First-principles data

Crystal & Space group & Case & experiment & Theory & Remark & Result \\
\hline
MoSSe$_3$Sn & No. 156 & - & - & rVV10 & - & bulk modulus K 43 GPa \\
2H-Se$_2$Ta & No. 194 & applied [1$\bar{1}$00]–[0001] shear of +3.38% & - & N12 & - & DOS within ~0.2 eV of E$_F$ 0.807 states/eV per atom \\
ordered LaTe$_{0.5}$S$_{0.5}$ & No. 160 & - & - & DFT-r2SCAN & - & volume 29.9 Å³ per atom \\
Al3 In1 N5 Sc1 & No. 160 & in the unit cell of InGaAl3N5 & - & DFT (LDA) & - & computed bandgap 1.68 eV \\
CGeSi & No. 156 & -2% [0001] uniaxial strain & - & DFT-HSE06 & - & volume 13.9 Å³ per atom \\
SnSi3 & R-3m & -3% biaxial strain in the (0001) plane & - & DFT-r2SCAN & - & perpendicular strain ε$_⊥$ along the (0001) normal 1.383 % \\
Lu$_3$O$_{12}$Sc$_3$Ta & No. 146 & - & - & optB88-vdW & doubtful: it includes the strain energy of another functional's geometry & alloy formation enthalpy from the R$\bar{3}$ parent compounds Sc$_6$TaO$_{12}$ and Lu$_6$TaO$_{12}$ 9.776 meV per atom \\
S$_3$Sb$_2$ & No. 14 & biaxial ε$_∥$ = -0.8%, (010) plane & unstrained S3Sb2 (orthorhombic stibnite, Pnma): band gap = 1.7 eV (single crystal, optical absorption) & r2SCAN+D3(BJ) & - & computed bandgap 1.76 eV \\
ordered CdSe$_{0.6}$Te$_{0.4}$ & No. 44 & - & - & PET-OMAD-S (machine-learned potential) & - & heat of formation -0.48 eV atom⁻¹ \\
ordered In$_{0.5}$Ga$_{0.5}$Se & No. 160 & - & - & TASK & - & electron effective mass m* 0.18 m₀ \\
K2NiF4-type Ca$_2$O$_4$Si & No. 139 & - & Ca2O4Si (P21/c): volume = 12.24 Å³/atom (diffraction) & DFT-HSE06 & - & volume 10.6 Å³ per atom \\
AgCuHf$_2$ & No. 99 & - & - & DFT-r2SCAN & - & computed bandgap 0.00 eV \\
ordered Cs$_{1.5}$K$_{0.5}$S & No. 115 & - & - & DFT-PBEsol & - & bulk modulus K 16 GPa \\
InLiRh$_2$ & No. 225 & - & - & DFT-r2SCAN & without LO-TO splitting & ω$_{max}$(Γ) 376 cm⁻¹ \\
AlFeMn & No. 129 & - & - & DFT-r2SCAN & doubtful: it relaxed to a cell whose proportions differ from the given one's by over 8% & heat of formation -0.10 eV atom⁻¹ \\
S$_3$SeSnV & No. 156 & lattice fixed to that of SnTaS$_3$Se & - & MS-PBEl & - & DOS within ~0.2 eV of E$_F$ 0.448 states/eV per atom; DOS spin polarization near E$_F$ 79.61 %; largest atomic spin magnetic moment 1.349 μB \\
K$_2$Mg$_3$P$_4$Sn & No. 21 & - & - & PBEsol+D3(BJ) & doubtful: it includes the strain energy of another functional's geometry & heat of formation -0.50 eV atom⁻¹ \\
CoFe$_2$Zn & No. 99 & - & - & PET-OMat-S (machine-learned potential) & doubtful: it relaxed to a cell whose proportions differ from the given one's by over 8% & heat of formation 0.01 eV atom⁻¹ \\
AgAuIn & No. 46 & - & - & AM05 & - & DOS within ~0.2 eV of E$_F$ 0.269 states/eV per atom \\
GaLuNa$_2$S$_4$ & No. 82 & - & - & SCAN & doubtful: it includes the strain energy of another functional's geometry & heat of formation -1.45 eV atom⁻¹ \\
LaAt3 & Cmcm & - & - & rVV10 & - & frequency of the lowest Γ-point optical mode (negative values denote imaginary frequencies) 33.99 cm⁻¹ \\
cubic BaSi$_2$ & - & biaxial ε$_∥$ = -1.2%, (001) plane & BaSi2 (Pnma): smallest direct gap = 1.39 eV (film, 500 nm, 295 K, direct absorption edge from photocurrent spectrum) & DFT-HSE06 & - & computed E$_g$^dir 0.366 eV; strain energy per atom 2.480 meV per atom; ⟨σ$_∥$⟩ (tension positive) -1.286 GPa \\
Ca$_3$MgO & No. 221 & lattice fixed to that of Ba$_3$MgO & - & DFT-HSE06 & - & computed bandgap 0.00 eV \\
P$_2$W & No. 36 & applied [010]–[100] shear of +4.5% & - & DFT-r2SCAN & - & resistivity ρ at 300 K 34.9 μΩ cm \\
Mo$_5$Ta$_3$ & No. 115 & - & - & DFT-r2SCAN & - & DOS within ~0.2 eV of E$_F$ 0.512 states/eV per atom \\
CMo & No. 63 & under 12 GPa pressure & - & vdW-DF2 & - & frequency of the lowest Γ-point optical mode (negative values denote imaginary frequencies) 122.8 cm⁻¹ \\
MoNiO$_3$ & No. 148 & under biaxial strain of +2% in the (0001) plane, other dimensions fixed & - & PET-OMat-S (machine-learned potential) & doubtful: it relaxed to a cell whose proportions differ from the given one's by over 8%; without LO-TO splitting & ω$_{max}$(Γ) 595 cm⁻¹ \\
AlSb$_4$Y$_3$ & No. 160 & - & - & MS-PBEl & - & computed bandgap 1.22 eV \\
FrRuCl2F4 & P-1 & - & - & HSE12 & not the ground state & volume 24.4 Å³ per atom \\
C$_5$GeSi$_5$Sn & No. 156 & under 5 GPa pressure & - & optB88-vdW & - & DOS within ~0.4 eV of E$_F$ 0.109 states/eV per atom \\
PdTiZn$_2$ & No. 216 & - & - & DFT-PBEsol & - & heat of formation -0.42 eV atom⁻¹ \\
HfZrTiS6 & Cm & - & - & r2SCAN+D3(BJ) & - & volume 21.4 Å³ per atom \\